Simulation summary

With r²SCAN, we obtain for As₄Mg₃Sb₂ (P4̄3m, #215) a mean atomic volume of 28 A^3/atom. With GFN1-xTB (tight binding), we obtain for B3 AlP a mean atomic volume of 22 A^3/atom. With optB88-vdW, we obtain for AlO₄Sb (P6₃mc, #186) a mean atomic volume of 25 A^3/atom. With PET-MAD-S 1.6 (machine-learned potential), we obtain for AsIn₂Sb (P4̄m2, #115) a mean atomic volume of 32 A^3/atom. With MACE-MPA-0 (machine-learned potential), we obtain for Co₂MnNiY₂ (Pmma, #51) (1:1 superlattice) a mean atomic volume of 16 A^3/atom. In the lab, AlAs (F-43m) shows a volume of 22.67 Å³/atom (diffraction). With SevenNet-0 (machine-learned potential), we obtain for zinc-blende AlAs a mean atomic volume of 23 A^3/atom. With r²SCAN, we obtain for SeTeZn₂ (P3m1, #156) a mean atomic volume of 26 A^3/atom. Calculations on Li2BiSbS4 (P4/mmm) (1 + 1 superlattice) with vdW-DF-C09 yield a mean atomic volume of 21 A^3/atom. With PET-MAD-S 1.6+D3(BJ) (machine-learned potential), we obtain for GeS₃SeSn (P3m1, #156) (2:2 superlattice) a mean atomic volume of 22 A^3/atom. Calculations on AlGa₃P₂Sb₂ (Cm, #8) with r²SCAN yield a mean atomic volume of 24 A^3/atom. Calculations on NaLaSn2O6 (P4/mmm) with SevenNet-l3i5 (machine-learned potential) yield a mean atomic volume of 14 A^3/atom. Calculations on CoPtNi4Cu2 (P3m1) (1 + 1 superlattice) with EAM (force field) yield a mean atomic volume of 12 A^3/atom. Calculations on CoGeLa₂MnSi (Pmm2, #25) (1:1 superlattice) with SevenNet-l3i5 (machine-learned potential) yield a mean atomic volume of 21 A^3/atom. When AsGa (F-43m) is measured, the volume is 22.59 Å³/atom (diffraction). Calculations on AsGa (R3̄m, #166) with PBE+D3 yield a mean atomic volume of 24 A^3/atom. Calculations on P₂Ta (C2/m, #12) with PET-OMAD-S (machine-learned potential) yield a mean atomic volume of 16 A^3/atom. With PET-OMAD-S (machine-learned potential), we obtain for AgAlCuPt (P4/mmm, #123) (2:2 superlattice) a mean atomic volume of 14 A^3/atom. Calculations on AlGaP₂ (P4̄m2, #115) (4:4 superlattice) with PBEsol+D3(BJ) yield a mean atomic volume of 20 A^3/atom. With PET-OMat-S (machine-learned potential), we obtain for BrClCsISn (Pmmm, #47) (1:1 superlattice) a mean atomic volume of 42 A^3/atom. Calculations on HfCoNi (P-4m2) (2 + 2 superlattice) with PET-OMat-S (machine-learned potential) yield a mean atomic volume of 14 A^3/atom. Experimentally, O2Ti (I41/amd) has a volume of 11.36 Å³/atom (diffraction). With GGA-PBEsol, we obtain for anatase O₂Ti a mean atomic volume of 11 A^3/atom. With WC, we obtain for AlAs₂Ga₂InN₂ (Pm, #6) (1:1 superlattice) a mean atomic volume of 18 A^3/atom. With GGA-PBEsol, we obtain for AsCdLaLiSb (Pmmm, #47) (2:2 superlattice) a mean atomic volume of 23 A^3/atom. With MACE-MPA-0 (machine-learned potential), we obtain for Ga₂InO₆Sc (P3̄m1, #164) (1:1 superlattice) a mean atomic volume of 12 A^3/atom. With MACE-MPA-0 (machine-learned potential), we obtain for NiPdPtSi₄Ti (Pm, #6) (2:2 superlattice) a mean atomic volume of 14 A^3/atom.